Computed values

Compound	Symmetry	Case	Theory	Theoretical bandgap energy [eV]	expt.
hexagonal MnSrO3	P63/mmc	spins antiparallel between neighbouring (0001) planes	PBE+U	2.38	MnSrO3 (4H hexagonal perovskite, P63/mmc): band gap = 2.5 eV (film, UV-Vis transmission)
monoclinic GeSi5	C2/m	-1% uniaxial deformation along [001]	PBEsol	0.23	-